| Compound | Space group | System | Theory | Remark | Result | experimental value |
|---|---|---|---|---|---|---|
| cubic Ni2PdSn intermetallic | Fm-3m | - | DFT (LDA) | without LO-TO splitting | highest zone-center phonon 229 cm-1 | - |
| TiV2NbO8 | Cmmm | - | DFT-PBEsol | - | lattice constant a 6.514 Å; lattice constant b 6.535 Å; lattice constant c 5.868 Å; density 4.928 g/cm³; mean distance to the nearest neighbour 1.943 Å; shortest distance from V to its first shell of neighbours 1.909 Å | - |
| GeSb2S2Te2 | - | sheet, +0.8% biaxial strain in its plane | HSE06@PBE | - | calculated smallest direct gap 1.451 eV | - |
| galena (lead sulfide) | - | - | DFT (LDA) | - | volume 24.8 Å³/atom | volume = 25.98 Å³/atom (200 K, diffraction) |